Computed values

formula, symmetry, system, functional, remark, bulk elastic modulus [GPa], experiment
Sc4In2GaN7, R3m, -, PET-MAD-S 1.6+D3(BJ) (machine-learned potential), -, 211, -
LiBC4As4, No. 215, -, B3LYP, -, 10, -
Zr3S2SeTe3, R3, -, r²SCAN+rVV10, -, 30, -
YRu, Pm-3m, -, HSEsol+SOC, -, 130, -
BeCu2GeTe3Se, No. 1, -, PET-OMat-S (machine-learned potential), -, 54, -
ZrCu3S4, No. 121, -, PET-MAD-S 1.6 (machine-learned potential), -, 82, -
In2BNP2, No. 8, -, DFT (PBEsol), -, 105, -
barium hexafluorogermanate (BaGeF6), No. 225, -, DFT-LDA, -, 59, -
L12 AgCu3, Pm-3m, -, optB88-vdW, -, 115, -
Pt3S4O2, R3, -, HSE06+D3(BJ), -, 73, -
Ca6MgCd3Ga2, No. 107, -, DFT (PBEsol), -, 36, -
Hg5MgS4Te2, No. 156, -, DFT (PBEsol), -, 51, -
CdSb2, No. 96, -, DFT (PBEsol), -, 38, -
Ta4V3, No. 191, -, SevenNet-l3i5 (machine-learned potential), -, 180, -
MnCo4InGa2, Pmmm, -, SevenNet-l3i5 (machine-learned potential), doubtful: it relaxed to a cell whose proportions differ from the given one's by over 8%, 172, -
SnCoGe, No. 216, -, DFT (PBEsol), -, 121, -
Sc6CoPtCu4, No. 12, -, DFT (PBEsol), -, 110, -
BaCaZn2Cd2, P-3m1, -, PET-OMat-S (machine-learned potential), -, 31, -
CaMgGe, P63mc, -, DFT (PBEsol), -, 45, -
Hf4IrAu, No. 123, -, DFT (PBEsol), -, 159, -
zinc-blende magnesium selenide, -, under 1 GPa, r2SCAN meta-GGA, -, 54, "MgSe (Fm-3m): bulk modulus 62.8 GPa (powder, energy-dispersive X-ray diffraction under pressure)"
Ge4SeTe3, No. 65, -, PET-MAD-S 1.6 (machine-learned potential), -, 52, -
SrNiCu2, No. 166, -, DFT (PBEsol), -, 70, -
Hf2In2N, R-3m, -, PET-MAD-S 1.6 (machine-learned potential), -, 103, -
HfAuGa, No. 216, -, r2SCAN meta-GGA, -, 139, -
BaYAgS3, No. 63, -, PET-OMAD-S (machine-learned potential), -, 55, -
LaGdGa2Al6, Amm2, -, PET-OMat-S (machine-learned potential), -, 71, -
TaVCu6Zn4, I4/mmm, -, MACE-MPA-0 (machine-learned potential), -, 120, -
ScTiV2P2, No. 107, -, PET-OMAD-S (machine-learned potential), -, 154, -
Ge4STe3, No. 166, -, DFT (PBEsol), -, 59, -
Au2AgZn, No. 123, -, PET-OMAD-S (machine-learned potential), -, 132, -
TaSe2F, Imma, -, DFT (PBEsol), -, 82, -